First-principles data

Eu2HfO4 (europium hafnium oxide) [#14] by the learned potential PET-OMATPES, at its own relaxed structure and not DFT's => volume, as a learned potential alone relaxes it 14.86 Å³ per atom, formation energy, as a learned potential alone relaxes it -3.466 eV per atom, energy above rivals, as a learned potential alone relaxes it 38 meV per atom
CsCl-type CaPd [Pm-3m] by r²SCAN => density 5.65 g/cm³, energy above competing phases 11 meV/atom, cohesive energy 3.75 eV/atom, states at Fermi level 0.33 per eV per atom
NaKSO4 [#9] by r²SCAN => formation energy -2.0 eV per atom
GdPd2In [Fm-3m] by r²SCAN => volume 20 Å³ per atom [experimental value: volume 19.27 Å³/atom (diffraction)]
SrGe2S5 [#43] by r²SCAN => formation energy -0.9 eV per atom
SmPtIn [P-62m] by GGA-PBE => formation energy -1.0 eV per atom
Na2CrMoS4 (sodium chromium molybdenum sulfide) [#10] by r²SCAN => formation energy -1.1 eV per atom
Sr3SCl4 [#156] by r²SCAN => calculated band gap 4.4 eV
NaB2 [P6/mmm] by GGA-PBE => bulk modulus 91 GPa
Na2CdS2 [Iba2], ion: Na, by: vacancy, directions: 1 by r²SCAN (on a learned potential's structures, which DFT didn't relax again where its forces were small, with any size correction from that potential's own relaxations) => migration barrier for Na by vacancies 0.05 eV
ScZrTi2As2 (scandium zirconium titanium arsenide) [#107] by r²SCAN => shear modulus 78 GPa, Young's modulus 194 GPa
Rb2U3O10 (rubidium uranium oxide) [#139] by r²SCAN+U => volume 15 Å³ per atom
PBrCl4 [P-43m] by PET-MAD, harmonic (on a structure that the potential relaxed and DFT didn't) => lowest optical phonon at Γ (negative if imaginary) by a learned potential 64 cm⁻¹, highest phonon at Γ without the LO shift by a learned potential 583 cm⁻¹, lowest phonon among the waves that double the cell (negative if imaginary) by a learned potential -20 cm⁻¹, most imaginary phonon (negative, or 0 if there is none) by a learned potential -20 cm⁻¹, top of the phonon spectrum by a learned potential 596 cm⁻¹
RhPtBi3Sb (rhodium platinum bismuth antimonide) [#8] by r²SCAN => formation energy -0.2 eV per atom
SrIn2O4 [Fd-3m] by GGA-PBE => calculated least direct gap 1.82 eV [experimental value: SrIn2O4 (tunnel structure, Pnma): band gap 3.6 eV]
TlSbTe2 [C2/m] by r²SCAN+rVV10 => net magnetic moment 0.0 μB per atom